Calculated properties

According to r²SCAN, spinel iron chromite has a cell volume per atom of 10 Å³/atom. Experimentally, FeCr2O4 (Fd-3m) has a volume of 10.50 Å³/atom (diffraction). At the a study of an altermagnet's splitting in HSE06 (with r2SCAN+U+rVV10's k-mesh correction) level, CrCo2Br6 (Pnnm) shows a mean AM spin splitting at the HSE06 level of 0.010 eV. At the r2SCAN+U level, PdMnAc2O6 (P21/c) shows a crystal density of 9.01 g cm⁻³. According to r2SCAN+rVV10, Cr2ReO6 (P42/mnm) has a theoretical minimum vertical gap between the valence and conduction bands of 0.40 eV. According to r²SCAN, Mo2FeB2 (molybdenum iron boride) (P4/mbm) has a largest site-resolved magnetic moment of 2.55 μ_B, a magnetic polarization J of 0.00 T, an abs(P(EF)) of 0.0 % and a lowest energy among non-FM spin configurations, referenced to FM of -88 meV per magnetic atom. According to PBE+U, BaCr3O6 (C2/m) has a formation energy of -2.5 eV/atom. According to GGA-PBE, SnRhNd (P-62m) (remark: 4f moments left out) has a net magnetic moment μ of 0.0 μB/atom. According to r2SCAN+rVV10, AlIrOs3Si3 (R3) (ISPIN = 1) has a formation energy of -0.5 eV/atom.